Formula & Symmetry & System & Method & Remark & Result & experimental value \\
\hline
NaHS & P21/m & - & DFT (PBEsol) & - & atomic volume 16.6 Å³/atom & - \\
Ti₃O & #65 & - & DFT (PBEsol) & - & electrical resistivity at 300 K 23.4 uOhm cm & - \\
Mg₃La & #221 & - & hybrid DFT (HSE06) & without LO-TO splitting & ω_max(Γ) 194 1/cm & - \\
ordered In₀.₂Ga₀.₈As & #119 & - & DFT (PBEsol) & - & wavenumber of the lowest-lying optical phonon at the Brillouin zone centre (negative if imaginary) 47.55 1/cm; orientation-averaged phonon thermal conductivity at 300 K 17.48 W/m·K; κL (⊥ c, 300 K) 20.21 W/m·K; lattice thermal conductivity (κxx + κyy + κzz)/3 at 300 K with one isotope per element 17.65 W/m·K & - \\
Co₈B₃C & #89 & - & DFT (r2SCAN) & doubtful; without LO-TO splitting & ω_max(Γ) 548 1/cm & - \\
SiO₂ & #12 & - & r2SCAN0 & - & atomic volume 8.0 Å³/atom & SiO2 (P3221): volume 12.55 Å³/atom (diffraction) \\
TiNbPd₂ & #123 & - & AM05 & - & heat of formation -0.42 eV atom⁻¹ & - \\
ordered Mg₀.₅Zn₁.₅Ni & #191 & - & hybrid DFT (HSE06) & - & elastic tensor component C33 213.8 GPa; elastic tensor component C44 48.43 GPa; Poisson's ratio (Voigt–Reuss–Hill average) 0.302; polycrystalline P-wave velocity 5.033 km s⁻¹; aggregate shear-wave velocity VS 2.683 km s⁻¹; Debye temperature from elastic constants 366.0 K & - \\
Li₃SeO₄F & #215 & - & DFT (PBEsol) & - & electron effective mass m* 0.71 m0 & - \\
CaZn₂Si & #166 & - & DFT (r2SCAN) & - & DOS within ~0.2 eV of EF 0.408 states/eV per atom; average Fermi velocity 6.607 10⁵ m/s; isotropically averaged Drude plasma energy 5.258 eV; unscreened plasma energy in the basal plane 5.413 eV; bare c-axis plasma frequency ωp,c 4.934 eV; ⟨ρλ⟩ (orientational average) 13.39 10⁻¹⁶ Ω m² & - \\
hcp Ag & #194 & biaxially strained by -2% in the (112̄0) plane & EAM (force field) & - & atomic volume 16.8 Å³/atom & unstrained Ag (P63/mmc): volume 17.81 Å³/atom (diffraction) \\
Ca₂CuSi & #38 & keeping the Ca₂IrSi lattice & DFT (r2SCAN) & - & dimensionless electron–phonon coupling λel-ph 0.413; mean free path le of conduction electrons at 300 K 4.976 nm & - \\
Cd₄Zn₃Se₇ & #160 & - & DFT (r2SCAN) & - & heat of formation -0.77 eV atom⁻¹ & - \\
MgZn₂O₃ & #44 & - & LAK & doubtful: it includes the strain energy of another functional's geometry & heat of formation -2.17 eV atom⁻¹ & - \\
Ca2SSe & R-3m & -1.5% uniaxial strain along [0001] & DFT-LDA & - & ΔE vs. the undeformed cell 1.299 meV per atom; uniaxial stress (tension positive) -1.204 GPa & - \\
Ta₈CuRuRh₂ & #139 & - & r2SCAN+SOC & - & atomic volume 16.5 Å³/atom & - \\
FeB-type HfSi & - & - & SCAN & doubtful: it includes the strain energy of another functional's geometry & heat of formation -0.81 eV atom⁻¹ & formation enthalpy -142 kJ/mol (298 K) \\
zinc blende CuO & - & +2.4% strain applied along the [110] axis & DFT (PBEsol) & - & DOS within ~0.2 eV of EF 1.166 states/eV per atom; average Fermi velocity 2.791 10⁵ m/s; ΔE vs. the undeformed cell 0.979 meV per atom; uniaxial stress (tension positive) 1.290 GPa & - \\
Ba2AuO2Br & R-3m & - & hybrid DFT (HSE06) & - & theoretical smallest direct gap 3.553 eV & - \\
Ge₁₃C & #119 & - & DFT (r2SCAN) & - & unit-cell edge length a 3.905 Å; cell length c 38.76 Å; density ρ 5.372 g/cm^3; average nearest-neighbor distance 2.380 Å & - \\
La2FeAlO6 & I4/m & +3% biaxial strain in the (001) plane & hybrid DFT (HSE06) & not the ground state; doubtful: two programs disagree under PBEsol & theoretical Eg 3.40 eV & - \\
CsIn₂ & #74 & - & AM05 & doubtful: it includes the strain energy of another functional's geometry & heat of formation -0.07 eV atom⁻¹ & - \\
ordered CsMg₀.₅Zn₀.₅AgSe₂ & #21 & - & DFT (r2SCAN) & - & relative permittivity εr (electronic contribution, averaged over directions) 4.735; polarization-averaged long-wavelength refractive index 2.176 & - \\
MgZrIrIn & #216 & - & BLYP & - & heat of formation -0.46 eV atom⁻¹ & - \\